tetragonal Zn2WTi5 (space group #139)
functional: HISS
calculated band-gap energy: 0.0 eV

hexagonal ordered Ga0.5Al0.5N (space group #186)
functional: mTASK
calculated band-gap energy: 4.0 eV

CsSbN2 (space group Fd-3m), at 2 GPa
functional: OFR2
remark: doubtful: the gap is so narrow that the bands may be crossed or inverted
calculated band-gap energy: 0.1 eV

tetragonal Bi2Ca2SrBaO (space group #107)
functional: DFT-HSE06
calculated band-gap energy: 1.2 eV

monoclinic Ga2In3N2Sb3 (space group #5)
functional: DFT-HSE06
calculated band-gap energy: 0.0 eV

tetragonal Ga2Al2ScN5 (space group #119), +0.5% (001) biaxial strain
functional: DFT-r2SCAN
calculated band-gap energy: 3.0 eV

monoclinic Sr2Ge3Se8 (space group #12)
functional: MS1
calculated band-gap energy: 0.2 eV

orthorhombic Ag3Ni5 (space group #65)
functional: PBEsol+DMFT
calculated band-gap energy: 0.0 eV

tetragonal ZnPbSTe (space group #119)
functional: DFT-PBEsol
calculated band-gap energy: 0.0 eV

cubic GaNiTa (space group #216)
functional: PBEsol+DMFT
calculated band-gap energy: 0.2 eV

orthorhombic SnTe (space group #62)
functional: DFT-r2SCAN
calculated band-gap energy: 0.3 eV
experimental value: SnTe (rock salt, Fm-3m): band gap = 0.18 eV

trigonal PtLaSbO6 (space group #149), -2.4% (10-10) biaxial strain
functional: B3LYP
calculated band-gap energy: 4.5 eV

monoclinic Ba2Ge2AsP3 (space group #5), under uniaxial strain of +0.8% in the [001] direction
functional: DFT-HSE06
calculated band-gap energy: 1.1 eV

tetragonal Au4Ge (space group #125)
functional: HSEsol
calculated band-gap energy: 0.0 eV

tetragonal Rb2TeCl4I2 (space group #87)
functional: DFT-PBEsol
calculated band-gap energy: 1.9 eV

orthorhombic Y4La (space group #65)
functional: rVV10
calculated band-gap energy: 0.0 eV

monoclinic PdGeS2Se (space group #12), +1.5% (010) biaxial strain
functional: MN12-SX
calculated band-gap energy: 2.1 eV

cubic Ni3Si (space group #221), +1% (110) biaxial strain
functional: DFT-HSE06
calculated band-gap energy: 0.0 eV
experimental value: unstrained Ni3Si (Pm-3m): band gap = 0 eV (metallic, no gap)

trigonal Co3MoSi5 (space group #156)
functional: DFT-HSE06
calculated band-gap energy: 0.0 eV

hexagonal Al3AuIn3Ge2 (space group #189), +2.4% biaxial strain parallel to (10-10), zero out-of-plane strain
functional: DFT-r2SCAN
calculated band-gap energy: 0.0 eV

orthorhombic PbH3Cl (space group #36), external pressure of 1 GPa
functional: HSE06+D3
calculated band-gap energy: 4.7 eV

orthorhombic SrGe4Se4S (space group #71)
functional: DFT-HSE06
calculated band-gap energy: 0.9 eV

monoclinic AsSe (space group #15), external pressure of 4.5 GPa
functional: HSE06+D3(BJ)
calculated band-gap energy: 1.2 eV
experimental value: AsSe (amorphous) at ambient pressure: optical gap = 1.55 eV (298 K, photon energy where absorption coefficient is about 8 cm-1, optical transmission)

C8H16N2O8S2 (space group P-1), -1.5% uniaxial strain along [001]
functional: HSE06+D3
calculated band-gap energy: 4.8 eV